With HSE12s, we obtain for the (010) surface of YWN3 (space group C2/m, monoclinic) (3.6 Å thick) a conduction band minimum below the vacuum level of 3.9 eV. Calculations on Ca2ZrPt3Ge4 (space group P-4m2) with MS-B86bl yield a ΔH_f of -0.8 eV/atom. With MS-B86bl, we obtain for Y2Pt9Ag (space group P4/mmm) a D(E) averaged from about 0.4 eV below to about 0.4 eV above E_F of 0.765 states/eV per atom. Calculations on BaSiTe3 (space group P-1, triclinic) with DFT (PBEsol) yield a wavenumber of the lowest-lying optical phonon at the Brillouin zone centre (negative if imaginary) of 28.74 cm^-1. In the lab, Ni2Mo3O8 (P63mc) shows an ordered moment of 1.1 μB (hexagonal, polar honeycomb M2Mo3O8 type, single crystal, for Ni, 2 K, single-crystal neutron diffraction). Calculations on Ni2Mo3O8 (space group P6_3mc, hexagonal) with hybrid DFT (HSE06) yield a calculated energy separation between the highest filled and lowest empty states of 2.756 eV and a max. atomic spin moment m_s of 1.744 μ_B. With DFT (PBEsol), we obtain for a (100)-oriented film of CuNb2O6 (copper niobate) (~11 Å thick, indexed on the ordered crystal's axes) (remark: not the ground state) a conduction band minimum below the vacuum level of 5.6 eV. With DFT-LDA, we obtain for BaSrAg2Sb2Se6 (space group Pm) a m_h* (harmonic average over directions) of 0.810 m_0. Calculations on CaMg2Pd9 (space group P4/mmm, tetragonal) with OFR2 yield a D(E) averaged from about 0.4 eV below to about 0.4 eV above E_F of 0.824 states/eV per atom. Calculations on the (110) surface of Li3SbO4 (lithium orthoantimonate) (space group P2/c, monoclinic) (7.6 Å thick) with rSCAN yield a conduction band minimum below the vacuum level of 2.8 eV. With SevenNet-l3i5 (machine-learned potential), we obtain for W2MoGe2Si4 (space group I4mm) an elastic constant C44 of 104.5 GPa, a Poisson's ratio (Voigt–Reuss–Hill average) of 0.314, a longitudinal sound velocity v_l (polycrystalline) of 5.991 km s⁻¹, a transverse sound velocity v_t of the polycrystalline aggregate of 3.122 km s⁻¹ and an elastic Debye temperature θ_D of 428.9 K. With DFT-LDA, we obtain for a neutral Al-on-Zn antisite in Mg6ZnAl (space group P-6m2, hexagonal) (48-atom supercell, referenced to the pure elements) an E_f of 0.2 eV. With DFT (PBEsol), we obtain for Fe on the Ni site in TaNi3 (space group Pm-3n, cubic) (sublattice concentration 1/24) an energy of substitution of 0.6 eV. With hybrid DFT (HSE06), we obtain for LaMnF5 (space group C2/c, monoclinic) (remark: not the ground state) a calculated largest energy gap near the Fermi level of 4.897 eV, a calculated energy separation between the highest filled and lowest empty states of 4.897 eV and a max. atomic spin moment m_s of 4.412 μ_B. With DFT (r2SCAN), we obtain for the (10-10) surface of Ti3In3Al2 (space group P-62m) (19.2 Å film) an E_vac − E_F of 3.9 eV. Calculations on the (110) surface of Ti4AlSb (space group C2/m, monoclinic) (13.6 Å thick) with vdW-DF2 yield an E_vac − E_F of 3.5 eV. With DFT (r2SCAN), we obtain for Rh on the Ti site in titanium dioxide-II (space group Pbcn, orthorhombic) (sublattice concentration 1/8) an energy of substitution of 7.9 eV.